Simulation summary

| Compound | Space group | Case | experiment | Method | Remark | Result |
|---|---|---|---|---|---|---|
| Ba2ZrPbO6 | Fm-3m | La_Ba defect, 1 in 8 | - | vdW-DF-C09 | doubtful: the moment doesn't fit the electron count, so bands are partly filled on this k-mesh | total spin moment per cell 0.530 Bohr magnetons; largest on-site spin moment 0.038 Bohr magnetons |
| α-Hg2MoO4 | C2/c | sheet, 2 layers | - | r2SCAN+rVV10 | - | directional harmonic mean hole mass ⟨1/m_h*⟩⁻¹ 0.810 m_0 |
| NiClI | R3m | two-dimensional crystal, 2 layers | - | DFT (LDA) | - | magnetization M 0.00 Bohr magnetons per atom |
| MoVS2Se2 | P3m1 | neutral Mo vacancy, 24-atom cell | - | rev-vdW-DF2 | - | mean outward relaxation of the nearest neighbours around the defect -0.019 Å; largest host-atom relaxation distance 0.099 Å |
| Sn2SiGe3 | P3m1 | neutral V_Si defect (next to 4 Sn), 36-atom cell | - | DFT (PBEsol) | doubtful | total spin moment per cell 0.169 Bohr magnetons; largest on-site spin moment 0.015 Bohr magnetons |
| SnPt2S6 | C2/m | two-dimensional crystal, 1 layer | - | r2SCAN+rVV10 | - | electron affinity 4.72 eV |
| GeSb2Se2Te2(0001) | R-3m | 13.0 Å film | - | DFT (PBEsol) | - | average nearest-neighbour interatomic distance 2.873 Å; vertical distance between the film's topmost and bottommost nuclei 10.29 Å; minimum distance between any two atoms 2.790 Å |
| hexagonal molybdenum disilicide | - | Sn_Mo defect, 1 in 9 | - | DFT (PBEsol) | - | substitution energy E_sub 6.50 eV |
| 2H-WS2 | P63/mmc | sheet, 4 layers | WS2 (P63/mmc): smallest direct gap = 1.97 eV (roughly, as the A exciton's energy, at an unstated temperature, by spectroscopic ellipsometry, on exfoliated multilayer flakes) | revTPSS | - | calculated minimum direct band gap 1.813 eV |
| rock-salt YAs | Fm-3m | (001) surface, 17.2 Å film | - | DFT (r2SCAN) | - | work function φ 4.00 eV |
| rutile magnesium fluoride | - | H_F defect, 1 in 16 | - | SevenNet-l3i5 (machine-learned potential) | - | substitution energy E_sub 5.51 eV |
| trisodium vanadate (Na3VO4) | I-42m | (100) facet, 5.0 Å film | - | DFT (PBEsol) | - | E_vac − E_VBM 4.61 eV |